Simulation summary

stannite-type CFTSe was studied in DFT-PBE, where its maximum local moment m_max equals 3.04 μ_B, its saturation magnetic polarisation Js equals 0.00 T, its abs((N_↑ − N_↓)/(N_↑ + N_↓)) at EF equals 0.0 % and its FM stabilisation energy against the most favourable competing order equals -28 meV per magnetic atom.
SrAcCo2O6 (space group P4/mmm, #123) was studied in DFT (r2SCAN), where its maximum local moment m_max equals 2.60 μ_B, its saturation magnetic polarisation Js equals 0.52 T, its abs((N_↑ − N_↓)/(N_↑ + N_↓)) at EF equals 46 % and its FM stabilisation energy against the most favourable competing order equals 8 meV per magnetic atom.
Rb8LaFe (space group Cmcm) was studied in DFT (r2SCAN), where its maximum local moment m_max equals 2.90 μ_B and its abs((N_↑ − N_↓)/(N_↑ + N_↓)) at EF equals 2 %.
La3VAs5 (space group P6_3/mcm, #193) was studied in DFT (r2SCAN), where its maximum local moment m_max equals 1.62 μ_B, its saturation magnetic polarisation Js equals 0.08 T, its abs((N_↑ − N_↓)/(N_↑ + N_↓)) at EF equals 51 % and its FM stabilisation energy against the most favourable competing order equals 10 meV per magnetic atom.
Within DFT (r2SCAN), YFeCoGe2 (space group I-4m2, #119) is found to have a maximum local moment m_max of 2.83 μ_B, a saturation magnetic polarisation Js of 0.61 T, an abs((N_↑ − N_↓)/(N_↑ + N_↓)) at EF of 27 % and a FM stabilisation energy against the most favourable competing order of 14 meV per magnetic atom.
Within r2SCAN+U+rVV10, Ba3Sr4V2O11 (space group I4/mmm) is found to have a maximum local moment m_max of 0.76 μ_B, a saturation magnetic polarisation Js of 0.00 T and a FM stabilisation energy against the most favourable competing order of -68.3 meV per magnetic atom.
CaCrCl4 (space group I4/mcm, #140) was studied in r2SCAN+rVV10, where its maximum local moment m_max equals 3.40 μ_B, its saturation magnetic polarisation Js equals 0.00 T and its FM stabilisation energy against the most favourable competing order equals -11 meV per magnetic atom.
CsCrTe2 (space group R3m) was studied in DFT (r2SCAN), where its maximum local moment m_max equals 3.29 μ_B, its saturation magnetic polarisation Js equals 0.00 T and its FM stabilisation energy against the most favourable competing order equals 0.0 meV per magnetic atom.
Within DFT (r2SCAN), Sc3Mn3Co10Ni2 (space group Cm, #8) is found to have a maximum local moment m_max of 3.86 μ_B, a saturation magnetic polarisation Js of 1.37 T, an abs((N_↑ − N_↓)/(N_↑ + N_↓)) at EF of 65 % and a FM stabilisation energy against the most favourable competing order of 54.4 meV per magnetic atom.
Within r2SCAN+U+rVV10, nickel(III) hydroxide (space group R3c, #161) is found to have a maximum local moment m_max of 1.13 μ_B, a saturation magnetic polarisation Js of 0.24 T, an abs((N_↑ − N_↓)/(N_↑ + N_↓)) at EF of 100 % and a FM stabilisation energy against the most favourable competing order of 40 meV per magnetic atom.
TlMnIO6 (space group P312, #149) was studied in DFT (r2SCAN), where its maximum local moment m_max equals 2.48 μ_B, its saturation magnetic polarisation Js equals 0.00 T and its FM stabilisation energy against the most favourable competing order equals -5 meV per magnetic atom.
monoclinic bismuth manganite (space group C2/c, #15) was studied in DFT-PBE, where its maximum local moment m_max equals 3.39 μ_B, its saturation magnetic polarisation Js equals 0.75 T, its abs((N_↑ − N_↓)/(N_↑ + N_↓)) at EF equals 100 % and its FM stabilisation energy against the most favourable competing order equals 44 meV per magnetic atom. In the lab, it shows a saturation moment per atom of 0.784 μB (monoclinic distorted perovskite, magnetization). In the lab, BiMnO3 (monoclinic perovskite, C2) shows an ordered moment of 3.2 μB (for Mn, 20 K, neutron powder diffraction).
Na2FeBr4 (space group Cmmm, #65) was studied in r2SCAN+rVV10, where its maximum local moment m_max equals 3.58 μ_B and its saturation magnetic polarisation Js equals 0.00 T.
digadolinium carbide (space group R-3m, #166) was studied in r2SCAN+rVV10, where its maximum local moment m_max equals 7.09 μ_B, its saturation magnetic polarisation Js equals 2.61 T, its abs((N_↑ − N_↓)/(N_↑ + N_↓)) at EF equals 2 % and its FM stabilisation energy against the most favourable competing order equals 42 meV per magnetic atom. Experiment gives Gd2C (R-3m) a saturation moment per atom of 5.2 μB (anti-CdCl2-type layered rhombohedral, single crystal, 2 K, vibrating sample magnetometry).
LuThFe4 (space group F-43m) was studied in DFT (r2SCAN), where its maximum local moment m_max equals 2.50 μ_B, its saturation magnetic polarisation Js equals 0.90 T, its abs((N_↑ − N_↓)/(N_↑ + N_↓)) at EF equals 55 % and its FM stabilisation energy against the most favourable competing order equals 88 meV per magnetic atom.
Within DFT (r2SCAN), LaYNiMnO6 (space group Pc, #7) is found to have a maximum local moment m_max of 2.55 μ_B, a saturation magnetic polarisation Js of 0.00 T and a FM stabilisation energy against the most favourable competing order of -1 meV per magnetic atom.
Fe9Rh3Ir4 (space group Pm-3m, #221) was studied in DFT (r2SCAN), where its maximum local moment m_max equals 3.36 μ_B, its saturation magnetic polarisation Js equals 1.97 T, its abs((N_↑ − N_↓)/(N_↑ + N_↓)) at EF equals 72 % and its FM stabilisation energy against the most favourable competing order equals 21 meV per magnetic atom.
Sc2TiSi (space group I-4, #82) was studied in DFT (r2SCAN), where its maximum local moment m_max equals 1.18 μ_B, its saturation magnetic polarisation Js equals 0.00 T, its abs((N_↑ − N_↓)/(N_↑ + N_↓)) at EF equals 0.0 % and its FM stabilisation energy against the most favourable competing order equals -132 meV per magnetic atom.
SrLaFeGeO6 (space group Cm, #8) was studied in r2SCAN+U, where its maximum local moment m_max equals 3.98 μ_B, its saturation magnetic polarisation Js equals 0.00 T and its FM stabilisation energy against the most favourable competing order equals -39.3 meV per magnetic atom.
Fe2NiPd (space group I4/mmm, #139) was studied in DFT (r2SCAN), where its maximum local moment m_max equals 3.11 μ_B, its saturation magnetic polarisation Js equals 1.64 T, its abs((N_↑ − N_↓)/(N_↑ + N_↓)) at EF equals 57 % and its FM stabilisation energy against the most favourable competing order equals 131 meV per magnetic atom.
Within DFT-PBE, Fe2WO6 (space group I4_1/amd, #141) is found to have a maximum local moment m_max of 3.15 μ_B, a saturation magnetic polarisation Js of 0.00 T and a FM stabilisation energy against the most favourable competing order of -604 meV per magnetic atom.
Within r2SCAN+U, CoFeVO5 (space group C2/m, #12) is found to have a maximum local moment m_max of 3.92 μ_B, a saturation magnetic polarisation Js of 0.00 T and a FM stabilisation energy against the most favourable competing order of -50 meV per magnetic atom.
Within hybrid DFT (HSE06), Cu2CoI4 (space group I-42m, #121) is found to have a maximum local moment m_max of 2.60 μ_B and a saturation magnetic polarisation Js of 0.00 T.
CuAlO(PO4) (space group C2/m, #12) was studied in DFT (r2SCAN), where its maximum local moment m_max equals 0.70 μ_B, its saturation magnetic polarisation Js equals 0.00 T and its FM stabilisation energy against the most favourable competing order equals -3 meV per magnetic atom.
lithium iron(III) oxide (space group I-42d, #122) was studied in r2SCAN+U, where its maximum local moment m_max equals 3.70 μ_B, its saturation magnetic polarisation Js equals 0.00 T and its FM stabilisation energy against the most favourable competing order equals -277.4 meV per magnetic atom. In the lab, LiFeO2 (tetragonal, I41/amd) shows an ordered moment of 4.5 μB (for Fe, 77 K).
Mg6ZnMnO8 (space group P4/mmm) was studied in r2SCAN+U, where its maximum local moment m_max equals 4.14 μ_B, its saturation magnetic polarisation Js equals 0.00 T and its FM stabilisation energy against the most favourable competing order equals -55 meV per magnetic atom.
NiBC3N3 (space group Imma, #74) was studied in DFT (r2SCAN) (remark: the magnetic order is undecided), where its maximum local moment m_max equals 0.47 μ_B, its saturation magnetic polarisation Js equals 0.08 T, its abs((N_↑ − N_↓)/(N_↑ + N_↓)) at EF equals 55 % and its FM stabilisation energy against the most favourable competing order equals 0.0 meV per magnetic atom.
Within DFT (r2SCAN), RbLi6OsO6 (space group R-3m, #166) is found to have a maximum local moment m_max of 1.47 μ_B, a saturation magnetic polarisation Js of 0.00 T and a FM stabilisation energy against the most favourable competing order of -10 meV per magnetic atom.
CaEuSi4 (space group P-3m1, #164) was studied in DFT (r2SCAN), where its maximum local moment m_max equals 6.77 μ_B, its saturation magnetic polarisation Js equals 0.63 T, its abs((N_↑ − N_↓)/(N_↑ + N_↓)) at EF equals 29 % and its FM stabilisation energy against the most favourable competing order equals 0.0 meV per magnetic atom.
Within r2SCAN+U, Tl3CoF6 (space group R-3m, #166) is found to have a maximum local moment m_max of 3.13 μ_B and a saturation magnetic polarisation Js of 0.00 T.
FeGaTeO6 (space group Cmmm, #65) was studied in r2SCAN+U, where its maximum local moment m_max equals 4.02 μ_B, its saturation magnetic polarisation Js equals 0.00 T and its FM stabilisation energy against the most favourable competing order equals -27 meV per magnetic atom.
Cs7Fe4As4I5 (space group P4/mmm, #123) was studied in DFT (r2SCAN), where its maximum local moment m_max equals 3.00 μ_B, its saturation magnetic polarisation Js equals 0.00 T, its abs((N_↑ − N_↓)/(N_↑ + N_↓)) at EF equals 0.0 % and its FM stabilisation energy against the most favourable competing order equals -308 meV per magnetic atom.